[GGA-PBEsol] Li3GaN2 (space group Ia-3), -3% biaxial strain in the (110) plane, other dimensions held: computed bandgap = 2.5 eV; vs measured: unstrained Li3GaN2 (Ia-3): optical gap = 4.15 eV (optical absorbance)
[r²SCAN] CrFe₂Rh (space group I4/mmm) (remark: doubtful): formation energy per atom = 0.0 eV atom⁻¹
[GGA-PBEsol] Fe₄CoNi₃ (space group P4mm), +1% (100) biaxial strain: average volume per atom = 11 Å^3/atom
[rigid-ion Morse (force field)] tetragonal CaTiO₃ (space group I4/mcm), under uniaxial strain of +1.6% in the [100] direction: average volume per atom = 11 Å^3/atom; vs measured: unstrained CaTiO3 (I4/mcm): volume = 11.76 Å³/atom (298 K, diffraction)
[GGA-PBEsol] Pb₂TeSe (space group P4/mmm): mean density of states in a window of roughly ±0.2 eV centred on EF = 0.730 states/eV per atom
[r2SCAN+rVV10] Li₅HCl₄ (space group I4/mmm), under uniaxial strain of +1% in the [110] direction: computed bandgap = 5.3 eV
[rVV10] C₁₂H₁₆Cl₂AgN₄O₂ (space group P1̄) (remark: doubtful: a missing or small moment may come from starting with too little spin, or none): mean density of states in a window of roughly ±0.4 eV centred on EF = 0.074 states/eV per atom
[CAM-B3LYP] wurtzite-stannite Cu2ZnGeS4 (space group Pmn21): computed bandgap = 4.7 eV; vs measured: band gap = 2.07 eV (wurtz-stannite, indirect, E parallel to a, extrapolated to 0 K, polarised optical absorption)
[GGA-PBEsol] argyrodite Li₆PS₅Cl: formation energy per atom = -1.1 eV atom⁻¹
[PBEsol+SOC] Hf5Os4Co (space group P4/mmm), +3% biaxial strain in the (001) plane, other dimensions held (remark: doubtful): mean density of states in a window of roughly ±0.2 eV centred on EF = 0.359 states/eV per atom
[r2SCAN+D3(BJ)] AuGaSTe (space group R3m), keeping the InGaSTe lattice: average nearest-neighbor distance ⟨dNN⟩ = 2.449 Å, ⟨dNN⟩ (Au site, 4-fold coordination) = 2.373 Å
[evGW@r2SCAN] PbSn₂S₃ (space group P3̄m1), keeping the PbSn₂Se₃ lattice: computed smallest direct gap = 0.360 eV
[MACE-MPA-0 (machine-learned potential)] Al₂TaN₃O (space group Immm) (remark: without LO-TO splitting): ω_max(Γ) = 955 cm⁻¹
[LDA] Mo₂WTe₆ (space group C2/m) (remark: doubtful: it includes the strain energy of another functional's geometry): formation energy per atom = -0.1 eV atom⁻¹
[rev-vdW-DF2] TaRe₂S₃Se₃ (space group Cm): formation energy per atom = -0.7 eV atom⁻¹
[r2SCAN+D3(BJ)] TeO3 (space group P-421c), at 2 GPa: average volume per atom = 12 Å^3/atom; vs measured: TeO3 (R-3c) at ambient pressure: volume = 11.27 Å³/atom (diffraction)